Calculated properties

* As2Br2TaV, 2D sheet, biaxial strain ε∥ = -1%: DFT (PBEsol) magnetization M 0.2 μ_B/atom
* MoGeSi (I4mm): PET-MAD-S 1.6 (machine-learned potential) E$_{form}$ -0.3 eV atom⁻¹
* Ca2TiMoO6 (I4/m): PET-OMat-S (machine-learned potential) (remark: without LO-TO splitting) ω$_{max}$(Γ) 789 cm⁻¹
* Si$_5$C$_3$ (Pm), +2% uniaxial strain along [100]: rev-vdW-DF2 calculated energy gap 0.0 eV
* Ge$_2$ZrTiO$_8$ (P2), +1.5% biaxial strain in the (001) plane, other dimensions held: DFT (r2SCAN) energy difference ΔE with respect to the unstrained lattice 6.736 meV atom⁻¹, mean biaxial stress (tension positive) 6.333 GPa
* 2H-WSe$_2$ (P6$_3$/mmc), +3% biaxial strain in the (0001) plane, other dimensions held: PBE+D3(BJ) (remark: without LO-TO splitting) ω$_{max}$(Γ) 296 cm⁻¹; vs observed: unstrained WSe2 (P63/mmc): highest zone-centre phonon = 310 cm⁻¹ (resonant Raman scattering)
* lithium manganese cobalt oxide LiMn$_4$Co$_3$O$_{12}$ (Im-3): PBE+U atomic volume 10 Å³/atom
* PbNi$_3$TeO$_8$ (Fdd2): PBE+U lattice parameter a 5.182 Å, lattice parameter b 10.05 Å, c-axis lattice parameter 27.07 Å
* Sr2KAsCl2 (P-6m2, hexagonal): MACE-MPA-0 (machine-learned potential) elastic stiffness coefficient c$_{44}$ 7.93 GPa, Poisson's ratio (Hill) 0.284, v$_L$ (polycrystal) 3.462 km/s, polycrystalline transverse sound velocity 1.901 km/s, Θ$_D$ (elastic) 198.3 K
* O3-NaCrO2 (R-3m): DFT (r2SCAN) (remark: not the ground state; doubtful) maximum local spin moment 2.465 μ_B
* cobalt nickel silicide Co$_3$NiSi$_4$ (R3), +1.2% uniaxial strain along [0001]: DFT-LDA average strain perpendicular to the loading direction -0.322 %
* Hf$_4$P$_2$TeSe$_3$Cl$_2$, isolated sheet: DFT (PBEsol) (remark: doubtful) EA 4.9 eV
* Se (Pbam), at 1 GPa: DFT (r2SCAN) electronic DOS in a window of about ±0.2 eV centered on the Fermi energy 0.449 states/eV per atom, average electron speed at the Fermi level 9.355 10⁵ m/s
* zinc indium scandium oxide Zn$_3$InScO$_6$ (R3m): SCAN (remark: doubtful: it includes the strain energy of another functional's geometry) E$_{form}$ -2.1 eV atom⁻¹
* TaW2MoN4 (P-3m1), -1.6% biaxial strain in the (0001) plane: DFT (r2SCAN) lattice parameter a 2.813 Å, c-axis lattice parameter 11.69 Å, theoretical density 14.52 g/cm³, avg. NN distance r$_{NN}$ 2.178 Å, shortest N–neighbor distance in the first coordination shell 2.164 Å, distance from N to its farthest first-shell neighbor 2.204 Å
* TiSi$_2$O$_6$ (C2): PBE+SOC hole effective mass m$_h$* harmonically averaged over directions 2.761 m0
* ordered Ga$_{0.2}$Al$_{0.8}$As (R3m), -1.2% uniaxial strain along [0001]: DFT-LDA atomic volume 22 Å³/atom
* lanthanum nickel boride LaNiB$_2$ (P4$_1$): DFT (PBE) maximum local spin moment 0.000 μ_B
* Ca-Zr-Fe compound CaZrFe$_4$ (F-43m): DFT (PBEsol) electronic DOS in a window of about ±0.2 eV centered on the Fermi energy 0.756 states/eV per atom, spin polarisation near the Fermi level 15.66 %, maximum local spin moment 1.643 μ_B
* zirconium silicide ZrSi (Fm-3m): PW91 electronic DOS in a window of about ±0.2 eV centered on the Fermi energy 0.249 states/eV per atom, average electron speed at the Fermi level 4.400 10⁵ m/s, shear modulus (VRH average) 47.37 GPa, E$_{VRH}$ 125.0 GPa, elastic stiffness coefficient c$_{11}$ 271.0 GPa, elastic stiffness coefficient c$_{12}$ 37.44 GPa
* lanthanum chromium phosphide La$_5$Cr$_3$P (P6$_3$/mcm): DFT (PBE) lattice parameter a 9.409 Å, c-axis lattice parameter 6.824 Å
* Li$_2$SbTaO$_6$ (R3): MACE-MPA-0+D3(BJ) (machine-learned potential) atomic volume 11 Å³/atom
* Pd-Fe compound PdFe$_2$ (C2/m): DFT (PBEsol) (remark: not the ground state) theoretical density 9.871 g/cm³, avg. NN distance r$_{NN}$ 2.428 Å, lattice parameter a 10.57 Å, lattice parameter b 2.702 Å, c-axis lattice parameter 2.637 Å, lattice angle β of the conventional cell 103.0 °
* Co-Cu compound CoCu (P-6m2): DFT (r2SCAN) magnetization M 0.9 μ_B/atom
* Mg-Ir-Ga compound MgIr$_6$Ga$_6$ (P6/mmm), at 4 GPa: DFT (PBEsol) lattice parameter a 5.363 Å, c-axis lattice parameter 8.000 Å, theoretical density 13.30 g/cm³, avg. NN distance r$_{NN}$ 2.532 Å, shortest Ir–neighbor distance in the first coordination shell 2.512 Å, distance from Ir to its farthest first-shell neighbor 2.792 Å
* Mg2CdZnSe4 (P4/mmm): SevenNet-l3i5 (machine-learned potential) (remark: without LO-TO splitting) ω$_{max}$(Γ) 184 cm⁻¹
* ordered Al$_{0.5}$Ga$_{0.5}$ (P4/mmm), at 2 GPa: DFT (PBE) lowest zone-center optical phonon frequency (negative if imaginary) 134.6 cm⁻¹
* Ge$_2$Si (I-4m2), +2% biaxial strain in the (110) plane: DFT (r2SCAN) lattice parameter a 3.966 Å, c-axis lattice parameter 17.05 Å, theoretical density 4.295 g/cm³, avg. NN distance r$_{NN}$ 2.432 Å, shortest Ge–neighbor distance in the first coordination shell 2.425 Å, distance from Ge to its farthest first-shell neighbor 2.464 Å
* Hf5NbC3N3 (P3m1), +1% biaxial strain in the (0001) plane: rSCAN electronic DOS in a window of about ±0.4 eV centered on the Fermi energy 0.247 states/eV per atom
* barium cadmium phosphide BaCd$_2$P$_2$ (P-3m1): DFT (r2SCAN) atomic volume 26 Å³/atom
* yttrium scandium aluminum nitride Y$_2$Sc$_2$AlN$_5$ (Cm): LAK hole effective mass m$_h$* harmonically averaged over directions 0.615 m0
* indium gallium aluminum oxide In$_2$GaAlO$_6$ (R3), at 2.5 GPa: PBE0 calculated E$_g$ (direct) 4.391 eV